Calculated properties

1. NaLi₃O₂ in Pn3̄m: PBEsol compression modulus 71 GPa
2. Mg6GeO8 in Fm-3m: r2SCAN low-frequency dielectric constant 8.7
3. PbBiVO5 in P-1, at 10 GPa: PBEsol calculated minimum direct band gap 2.677 eV
4. BaHSBr in P6₃mc: PET-OMAD-S (machine-learned potential) formation energy per atom -1.48 eV/atom
5. SrCa₄CdSe₆ in C2/m: r2SCAN formation energy per atom -2.03 eV/atom
6. NiAs-type ScTe, uniaxial [112̄0] strain of +3%: HSE06 calculated band gap 0.00 eV
7. ZnPd₂Cu in Fm3̄m, (110) biaxial strain, ε = +0.8%: HSE03 wavenumber of the lowest-lying optical phonon at the Brillouin zone centre (negative if imaginary) 147.5 cm⁻¹
8. Ti₂ZrZn₃ in P4/mmm, using the Ti₂NbZn₃ cell parameters: PBEsol (remark: doubtful) phonon resistivity ρph perpendicular to c at T = 300 K 16.05 micro-ohm cm
9. Nb2WAl in Fm-3m: MS2 atomic volume 16.6 Å^3/atom
10. YLuTi2N2O4 in C2: r2SCAN+D3(BJ)-ATM average electronic part of the relative permittivity 7.093, n_avg (long-wavelength limit, mean over directions) 2.663
11. PdAu2Zn2 in R-3m, at 3 GPa: r2SCAN wavenumber of the lowest-lying optical phonon at the Brillouin zone centre (negative if imaginary) 96.95 cm⁻¹
12. Ge₃Ga₃Sb₃SeS₂ in P31m, uniaxial [112̄0] strain of -2%: r2SCAN+D3(BJ) lattice parameter c 8.036 Å, theoretical density 4.957 g/cm3, mean nearest-neighbour distance 2.451 Å, min. Sb–1NN distance 2.578 Å, largest Sb–ligand distance in the first coordination shell 2.593 Å, mean transverse normal strain 0.659 %
13. ZnV₂O₆ in C2: HSE06 (remark: doubtful: a label or description may not fit the structure that was computed) calculated minimum direct band gap 4.195 eV; vs expt.: ZnV2O6 (C2/m): smallest direct gap = 2.6 eV (powder, diffuse reflectance)
14. half-Heusler NaZnSb in F4̄3m: PET-OMat-S (machine-learned potential) atomic volume 24.1 Å^3/atom; vs expt.: NaZnSb (P4/nmm): volume = 24.61 Å³/atom (diffraction)
15. Sr₃VO₄ in P2/c: HSE06 calculated band gap 3.00 eV
16. Al₂NP in P3m1, (0001) biaxial strain, ε = +1%: r2SCAN out-of-plane strain normal to (0001) -0.642 %